Q: What does PET-OMAD-S (machine-learned potential) give for tetragonal Zr4CP4 in I4/mmm?
A: The cell volume per atom is 23.6 A^3/atom.

Q: What does PBEsol give for Mn4N in Pm-3m (+1.2% biaxial strain in the (111) plane)?
A: The cell volume per atom is 10.2 A^3/atom.
When unstrained Mn4N (Pm-3m) is measured, the volume is 11.57 Å³/atom (diffraction).

Task: estimate the PET-OMat-S (machine-learned potential) result for Hf3VN4 in Imm2.
Answer: cell volume per atom 11.0 A^3/atom

Task: estimate the MACE-MPA-0 (machine-learned potential) result for monoclinic ordered Na0.5Li0.5NiO2 in P2/m.
Answer: cell volume per atom 9.3 A^3/atom

Task: estimate the r²SCAN result for tetragonal CuO in P4_2/mmc ((001) in-plane biaxial strain of +0.8%).
Answer: cell volume per atom 10.9 A^3/atom
Experiment gives unstrained CuO (C2/c) a volume of 10.13 Å³/atom (diffraction).

Task: estimate the rev-vdW-DF2 result for 1T-PtS2.
Answer: cell volume per atom 18.1 A^3/atom
Experiment gives it a volume of 18.26 Å³/atom (diffraction).

Task: estimate the MACE-MPA-0 (machine-learned potential) result for rhombohedral BaMgSe2 in R-3m (pressurized to 2 GPa).
Answer: cell volume per atom 27.3 A^3/atom

Q: What does LDA give for orthorhombic CuInSn2O6 in Pmm2 (ε_[001] = +2.4%, uniaxial)?
A: The cell volume per atom is 13.9 A^3/atom.

Q: What does EAM (force field) give for tetragonal NiCu2 in I4/mmm?
A: The cell volume per atom is 11.5 A^3/atom.

Task: estimate the PBE result for trigonal TaNbWC3 in P3m1.
Answer: cell volume per atom 11.0 A^3/atom

Q: What does PBE+D3 give for cubic KMgH3 in Pm-3m?
A: The cell volume per atom is 13.0 A^3/atom.
As measured, it has a volume of 13.04 Å³/atom (diffraction).

Task: estimate the PET-MAD-S 1.6 (machine-learned potential) result for rhombohedral Ti7C3N4 in R3m.
Answer: cell volume per atom 9.8 A^3/atom

Task: estimate the EAM (force field) result for sigma-phase Ta2Al (pressurized to 10 GPa).
Answer: cell volume per atom 17.0 A^3/atom

Q: What does PBE give for perovskite CaPdH3 in Pm-3m?
A: The cell volume per atom is 10.3 A^3/atom.

Q: What does PBEsol give for wurtzite ZnO?
A: The cell volume per atom is 11.8 A^3/atom.
In experiments on ZnO (P63mc), the volume is 11.90 Å³/atom (293 K, diffraction).

Q: What does PBE+D3 give for Janus SnSSe?
A: The cell volume per atom is 25.0 A^3/atom.

Q: What does PBEsol give for rhombohedral CdTiAs2 in R3m (remark: doubtful)?
A: The cell volume per atom is 25.0 A^3/atom.

Task: estimate the SevenNet-l3i5 (machine-learned potential) result for monoclinic GaAlO3 in Cm ((001) in-plane biaxial strain of +0.5%).
Answer: cell volume per atom 10.4 A^3/atom

Task: estimate the MACE-MPA-0 (machine-learned potential) result for HfSnO4 in Cm.
Answer: cell volume per atom 14.6 A^3/atom

Q: What does PBE give for gaspéite (NiCO3)?
A: The cell volume per atom is 9.2 A^3/atom.
As measured, it has a volume of 8.98 Å³/atom (diffraction).

Task: estimate the vdW-DF-C09 result for cubic Ba2SnTiO6 in Fm-3m ((001) in-plane biaxial strain of +2%).
Answer: cell volume per atom 13.8 A^3/atom

Task: estimate the GFN1-xTB (tight binding) result for In4As3P in P-43m (+2.4% biaxial strain in the (001) plane).
Answer: cell volume per atom 28.0 A^3/atom

Q: What does PBE give for trigonal Zn3Se2Te in P-3m1?
A: The cell volume per atom is 20.8 A^3/atom.

Q: What does GFN1-xTB (tight binding) give for Al4NPAs2 in R3m?
A: The cell volume per atom is 19.2 A^3/atom.